Calculated properties

- NbW₆ (space group C2/m), (110) slab, 4.4 Å film: GGA-PBE work function 4.5 eV
- ordered Mg₀.₅Zn₀.₅O (space group P3m1), neutral vacant magnesium site (Va_Mg), 36-atom cell: PBE+D3(BJ) net spin magnetic moment per cell 2 μ_B, largest single-site spin moment (m_max) 0.325 μ_B
- 2H-MoSe₂ (space group P6₃/mmc), molybdenum-site antimony (Sb_Mo), 1 in 8: rev-vdW-DF2 cell length a 3.394 angstrom, lattice parameter c 12.83 angstrom, average distance from the impurity site to the 6 nearest atoms 2.693 angstrom, lattice volume change on a per-atom basis 3.898 %
- ordered Zr₀.₅Ti₀.₅O₂, (100)-oriented slab, about 10 Å thick, with Se for the outermost O: r²SCAN calculated Eg^dir 2.474 eV
- WTaS2Se2 (space group P-6m2), Ga substituting for Ta, 1 in 4: PBE+D3(BJ) cell length a 3.305 angstrom, lattice parameter c 12.31 angstrom, average distance from the impurity site to the 6 nearest atoms 2.498 angstrom, lattice volume change on a per-atom basis 0.711 %
- PdCu₂O₄ (space group C2/c), neutral palladium-on-copper antisite defect (Pd_Cu), 28-atom cell: LDA+U calculated ε(lowest unoccupied) − ε(highest occupied) 0.000 eV
- orthorhombic ZnSiN₂ (space group Pna2₁): PBE+D3(BJ) (remark: doubtful: it includes the strain energy of another functional's geometry) formation energy -0.8 eV/atom
- In₂GaS₄ (space group P3m1), neutral vacant sulfur site (Va_S) (next to 3 In), 28-atom cell: PBE+D3(BJ) DOS near EF (about ±0.4 eV) 0.274 states/eV per atom
- MgZnAl₄O₈ (space group F4̄3m), neutral vacant oxygen site (Va_O) (next to 3 Al and 1 Mg), 28-atom cell, from the pure elements: WC (remark: doubtful: it includes the strain energy of another functional's geometry) formation energy E_f 6.8 eV
- Pt₃Rh (space group Pm3̄m): GGA-PBEsol (remark: doubtful) enthalpy of mixing ΔH_mix with respect to pure Fm3̄m rhodium and Fm3̄m platinum -11.52 meV per atom
- HfO₂ (space group Pca2₁): PET-MAD-S 1.6 (machine-learned potential) volume 11 Å³/atom; vs experiment: HfO2 (P21/c): volume 11.53 Å³/atom (diffraction)
- Be₂₄HfMn (space group C2/m): GGA-PBE cell length a 8.450 angstrom, unit-cell parameter b 7.344 angstrom, lattice parameter c 8.393 angstrom
- Sc₂Bi₂As₃I₃ (space group C2/m), freestanding sheet, 1 layer: PBE+D3(BJ) DOS near EF (about ±0.2 eV) 0.134 states/eV per atom
- TiCoSi (space group P6̄2m), (101̄0) slab, 5.2 Å film: r²SCAN calculated Eg 0.0 eV
- B2 CoSi, (110) slab, 9.7 Å film: GGA-PBEsol specific surface energy 1.1 J m-2
- ordered Zr₀.₂₅Ti₀.₇₅O₂ (space group C222), neutral vacant titanium site (Va_Ti) (site 2 of 2), 36-atom cell: GGA-PBEsol average outward breathing displacement of the defect's nearest neighbours 0.229 angstrom, maximum atomic displacement in the host lattice 0.592 angstrom
- BaSrTi2O6 (space group P4/mmm): PBEsol+U calculated Eg 2.2 eV; vs experiment: Ba0.5Sr0.5TiO3 (alloy, Pm-3m): optical gap 3.2 eV (film, spin-coated at 8000 rpm on Si, annealed at 850 C, Tauc plot from reflectance)
- HfSnSeSTe2, sheet: PET-OMat-S (machine-learned potential) formation energy -0.6 eV/atom
- CdS, (110) film, about 10 Å thick: GGA-PBEsol IP 6.0 eV
- Pb3Si5 (space group R3m), (11-20) surface, 4.3 Å film: GGA-PBE electron affinity (EA) 4.3 eV
- geikielite (MgTiO3) (space group R-3), (0001) surface, 13.9 Å film: HSEsol electron affinity (EA) 1.6 eV
- TiCo4Al (space group F-43m), neutral Co-on-Al antisite, 24-atom cell: r²SCAN DOS near EF (about ±0.4 eV) 0.918 states/eV per atom, spin polarisation near the Fermi level -43.71 %, net spin magnetic moment per cell 22.53 μ_B, largest single-site spin moment (m_max) 1.789 μ_B
- Mo2SSeTe2 (space group P3m1), Fe substituting for Mo (next to 6 Te), 1 in 8: LAK (remark: doubtful: it includes the strain energy of another functional's geometry) substitution energy 2.0 eV
- NaCl-type CaTe, (001) slab, 15.7 Å film: GGA-PBEsol average nearest-neighbor distance ⟨dNN⟩ 3.115 angstrom, height difference between the highest and lowest nuclei in the film 12.76 angstrom, minimum interatomic distance 3.067 angstrom
- CoNiSi₂ (space group Pmc2₁), (010) slab, 17.3 Å film: LDA work function 4.1 eV
- CuO (space group P4₂/mmc): GGA-PBE volume 11 Å³/atom; vs experiment: CuO (C2/c): volume 10.13 Å³/atom (diffraction)
- AuAg (space group R-3m), (11-20) surface, 7.3 Å film: GGA-PBEsol (remark: doubtful) DOS near EF (about ±0.2 eV) 0.368 states/eV per atom
- MoSTe (space group P3̄m1), freestanding sheet, 1 layer: PET-OMat-S+D3(BJ) (machine-learned potential) formation energy -0.5 eV/atom
- cubic Li₂S: GGA-PBEsol volume 15 Å³/atom; vs experiment: volume 15.62 Å³/atom (diffraction)
- wurtzite ZnSe (space group P63mc), (10-10) surface, 10.3 Å film: PBE+D3(BJ) specific surface energy 0.6 J m-2; vs experiment: ZnSe (F-43m): surface energy 0.6 J/m² ((110) face, fracture energy, fracture experiments)
- Si₄GeC₃ (space group P4̄3m): r2SCAN+rVV10 (remark: doubtful) DOS near EF (about ±0.4 eV) 0.077 states/eV per atom
- Ir3Te2Se4 (space group Cm): AM05 (remark: doubtful: it includes the strain energy of another functional's geometry) ΔE_mix vs. C2/m IrTe₂ and C2/m IrSe₂ 8.781 meV per atom